DFT results

crystal; symmetry; case; expt.; functional; remark; result
Ti4FeZn; No. 123; neutral vacant titanium site (Vac_Ti) (13-fold site), 24-atom supercell, elemental reference states; -; MACE-MPA-0 (machine-learned potential); -; defect formation enthalpy ΔH_f 3.1 eV
Co; No. 225; -; Co (cubic close-packed (fcc), nanocrystalline, Fm-3m): ordered moment 1.8 μB (film, 21.6 nm, for Co, 300 K, SQUID magnetometry); HISS; -; "density of states within about 0.4 eV of the Fermi energy 0.428 states/eV per atom; spin polarization around the Fermi energy -59.22 %; largest on-site spin moment 1.879 Bohr magnetons"
CdIn2SnAs2P2; No. 42; -; -; PET-OMat-S (machine-learned potential); -; bulk modulus 51 GPa
Ta2O5; No. 59; silicon incorporated on the oxygen sublattice (Si_O) (site 1 of 3), doped with 10% silicon; -; r²SCAN; -; "unit cell dimension a 3.768 angstrom; length of lattice vector b 14.64 angstrom; lattice parameter c 3.852 angstrom; mean dopant-site bond length (CN = 2) 2.609 angstrom; per-atom volume change ΔV/V_0 9.903 %"
MgYAl; P-62m; (10-10) surface, 12.6 Å film; -; HSE06; -; calculated electronic band gap 0.0 eV
GdNbO4; No. 13; (001) surface, film thickness 10.6 Å; -; r²SCAN; -; largest on-site spin moment 6.941 Bohr magnetons
2H-ScCuO2; No. 194; tungsten incorporated on the scandium sublattice (W_Sc), doped with 12.5% tungsten; -; PBEsol+SOC; -; "total spin moment m_s of the cell 2.937 Bohr magnetons; largest on-site spin moment 1.931 Bohr magnetons; magnitude of the largest atomic orbital magnetic moment 0.214 Bohr magnetons"
ZrNi3S3; R-3; Al substituting for Ni, 1 in 12; -; HSEsol; -; "total spin moment m_s of the cell 4.549 Bohr magnetons; largest on-site spin moment 0.805 Bohr magnetons"
ordered Sn0.5Ge0.5Pb3; No. 111; -; -; SCAN; -; volume 38 Å^3/atom
Nb2W2S7Te; No. 156; scandium incorporated on the tungsten sublattice (Sc_W) (site 2 of 2), 1 out of 6; -; r2SCAN+D3(BJ)-ATM; -; density of states within about 0.4 eV of the Fermi energy 0.504 states/eV per atom
YNi4Ga6; No. 187; neutral vacant nickel site (Vac_Ni) (8-fold site), cell size N_atoms = 33; -; HISS; -; density of states within about 0.4 eV of the Fermi energy 0.271 states/eV per atom
Nb3MoCN2; No. 71; -; -; PET-OMat-S (machine-learned potential); -; volume 12 Å^3/atom
Sr2TiRuO6; No. 123; -; -; WC; -; density of states within about 0.4 eV of the Fermi energy 0.360 states/eV per atom
Sr2YS3; No. 164; -; -; optB88-vdW; -; density of states within about 0.2 eV of the Fermi energy 0.256 states/eV per atom
RbZnP; No. 194; -; -; r2SCAN+D4; -; formation energy per atom -0.5 eV atom⁻¹
La3Ru2; No. 167; neutral interstitial hydrogen atom (H_i), cell size N_atoms = 30; -; HSE06; doubtful: the cells may differ in a second way, such as a distortion that only some of them made, so their differences needn't come from the stated change; density of states within about 0.4 eV of the Fermi energy 0.429 states/eV per atom